Simulation summary

Compound, Symmetry, Case, Theory, Remark, Result, measured
tantalum(IV) chloride (TaCl₄), #12, -, "PET-OMATPES (a learned potential that was trained on r2SCAN), at its own relaxed structure and not DFT's", -, heat of formation -1.56 eV per atom, "formation enthalpy = -705 kJ/mol (monoclinic, 298 K)"
V₄Ag₁₁KO₁₆, #61, on the r2SCAN structure, r2SCAN0, -, calculated band gap 3.06 eV, -
α-CsCl, Pm-3m, -, r2SCAN+D3, -, K0 20 GPa, "bulk modulus = 18.2 GPa (CsCl type, 300 K, adiabatic)"
monoclinic copper germanium sulphide, -, -, revTPSS, -, longitudinal sound speed 5.15 km s⁻¹; shear-wave speed 2.63 km s⁻¹; Debye temperature TD 329 K, "longitudinal speed of sound = 5.66 km/s (298 K, ultrasonic), Debye temperature = 254 K (300 K)"
iridium(IV) oxide (IrO₂), #136, -, rVV10, -, atomic volume 11.1 Å³ per atom, volume = 10.68 Å³/atom (diffraction)
vacancy-ordered double perovskite cesium hexabromostannate(IV), #225, -, revPBE+D3, -, cell length a 10.985 angstrom, a = 10.8 Å
thallium tetrathiophosphate (Tl₃PS₄), #62, -, DFT (r2SCAN), -, E_coh 3.21 eV per atom, -
scheelite-type calcium molybdenum oxide, -, -, r2SCAN+D4, -, single-crystal elastic constant C33 136 GPa; single-crystal elastic constant C44 38.5 GPa; single-crystal elastic constant C66 47.8 GPa, "C33 = 126.5 GPa (single crystal), C44 = 36.9 GPa (tetragonal 4/m, single crystal), C66 = 45.8 GPa (powellite, single crystal, 298 K)"
cadmium thiochromite thiospinel, -, -, hybrid DFT (HSE06), -, magnetic moment per atom 0.86 Bohr magnetons per atom, saturation moment per atom = 0.86 μB (spinel)
Cs2HgSe2, Pbam, -, vdW-DF3-opt2, -, atomic volume 39.8 Å³ per atom, "volume = 39.83 Å³/atom (100 K, diffraction)"
GdFe3(BO3)4, R32, -, DFT (r2SCAN), -, single-crystal elastic constant C33 214 GPa; single-crystal elastic constant C44 48.7 GPa; single-crystal elastic constant C66 72.6 GPa, -
paraelectric antimony sulphoiodide, -, -, rVV10, -, K0 22 GPa, -
covellite CuS, P63/mmc, -, DFT (PBEsol), -, cell length a 3.743 angstrom; cell parameter along the c axis 16.206 angstrom, "a = 3.794, c = 16.332 Å (hP12)"
Al₂Ca₃Si₃O₁₂, #230, -, RPBE, -, calculated direct band gap 4.95 eV, -
α-chromium sesquioxide, -, -, BLYP, -, K0 196 GPa, bulk modulus = 234 GPa
Bi₄O₉B₂, #14, -, BLYP, -, atomic volume 14.8 Å³ per atom, volume = 13.55 Å³/atom (diffraction)
RbPb2Cl5, P21/c, -, DFT (PBE), -, heat of formation -1.42 eV per atom, -
kagome Sn₂Fe₃, -, -, r2SCAN+D3, -, Fe spin moment 2.58 Bohr magnetons, "ordered moment = 2.02 μB (rhombohedral, for Fe, 4.2 K)"
α-P4S3, Pnma, -, DFT (PBEsol), -, atomic volume 24.5 Å³ per atom, volume = 24.29 Å³/atom (diffraction)
layered perovskite SRO214, #139, -, PBE0, -, heat of formation -2.21 eV per atom, -
CaTi2O4-type magnesium chromite, -, -, AM05, -, Cr spin moment 2.20 Bohr magnetons, "MgCr2O4 (phase not stated): ordered moment = 2.63 μB (for Cr, 4.2 K)"
vacancy-ordered double perovskite cesium hexabromotellurate(IV), -, -, r2SCAN+D4, -, atomic volume 36.7 Å³ per atom, volume = 35.85 Å³/atom (diffraction)
InGdBa₂Te₅, #36, -, LAK, in its own antiferromagnetic order, magnetic moment per atom 0.00 Bohr magnetons per atom, -
rock-salt strontium monosulfide, #225, -, vdW-DF-cx, -, atomic volume 26.8 Å³ per atom, volume = 27.26 Å³/atom (diffraction)
alpha-ThSi2-type lanthanum disilicide, -, -, r2SCAN+rVV10, -, atomic volume 21.6 Å³ per atom, -
monoclinic bismuth sesquioxide, -, -, hybrid DFT (HSE06), -, calculated band gap 3.56 eV, band gap = 2.9 eV
gahnite (zinc aluminate), -, -, rev-vdW-DF2, -, cell length a 8.132 angstrom, a = 8.087 Å (spinel)
Bi2Ge3O9, P63/m, -, HSE06+D3, -, calculated direct band gap 4.60 eV, -
monoclinic gallium monotelluride, -, on the r2SCAN+rVV10 structure, PBE0, -, calculated band gap 2.30 eV, "band gap = 1.8 eV (layered, 0 K)"
CuNb3O8, P21/c, -, HSE06+D3, -, atomic volume 11.4 Å³ per atom, volume = 11.67 Å³/atom (diffraction)
AlOCl, Pmmn, -, PBE0, -, calculated band gap 8.04 eV, -
rock-salt burnt lime, -, on the r2SCAN structure, mTASK, -, calculated direct band gap 6.15 eV, "smallest direct gap = 6.88 eV (NaCl structure, 2 K, at X)"